Calculated properties

- Be4Se3S in P-43m, No. 215, -3% (111) biaxial strain, out-of-plane dimension fixed: HSE06@PBE calculated band-gap energy 3.20 eV
- Ba2SrSn3O9 in P-3m1: MACE-MPA-0 (machine-learned potential) cell volume per atom 14.4 Å³ per atom
- NbW6 in Fmmm, -3% uniaxial strain along [100]: LAK (remark: doubtful: the k-mesh, or the interpolation on it, may be too coarse) DOS near E_F (about ±0.2 eV) 0.363 states/eV per atom
- ZrSi3O8 in C222, No. 21: HSEsol calculated smallest valence-to-conduction band gap at the same k-point 6.299 eV
- Nb3Au in Pm-3n: PBE DOS near E_F (about ±0.2 eV) 1.444 states/eV per atom
- MgCdSSe in P3m1, No. 156, (10-10) biaxial strain, ε = +2.4%: PBE min. optical phonon freq. at Γ (imag. as negative) 59.60 cm⁻¹
- Si2GeSn in P-4m2, No. 115, (001) biaxial strain, ε = +0.75%: GFN1-xTB (tight binding) cell volume per atom 25.1 Å³ per atom
- Pt2Cu3 in P-3m1: r2SCAN ΔH_f 0.09 eV atom⁻¹
- rock-salt MgSe in Fm-3m, -1.2% biaxial strain in the (111) plane: HSE06@PBE calculated smallest valence-to-conduction band gap at the same k-point 3.657 eV; vs expt.: unstrained MgSe (zinc blende, F-43m): band gap = 4.05 eV (300 K)
- SnSiS4 in P-4m2, No. 115: GW (G0W0@PBE) calculated band-gap energy 2.48 eV
- CdBe4S5 in R3m, No. 160: r2SCAN m_h* (harmonic average over directions) 0.749 mₑ
- SiC (carborundum) in P6_3/mmc, No. 194: RPBE ΔH_f 0.57 eV atom⁻¹; vs expt.: SiC (cubic, beta, F-43m): formation enthalpy = -65.3 kJ/mol, or -0.338 eV/atom (298.15 K)
- VMoN2 in R-3m, No. 166, using the ZrMoN2 cell parameters: PBE average distance from each atom to its closest neighbor 2.216 Å, avg. NN distance at the V site (6 neighbors) 2.201 Å
- NiAg2In in P3m1, No. 156: r2SCAN ΔH_f 0.16 eV atom⁻¹
- ZrSSe in P3m1, No. 156: LDA (remark: doubtful: the gap is so narrow that the bands may be crossed or inverted) calculated band-gap energy 0.10 eV; vs expt.: ZrSSe (alloy, P-3m1): band gap = 1.32 eV (optical absorption)
- InAl2 in I4/mmm, No. 139, under 8 GPa: LDA (remark: doubtful) average Fermi velocity 11.84 10⁵ m/s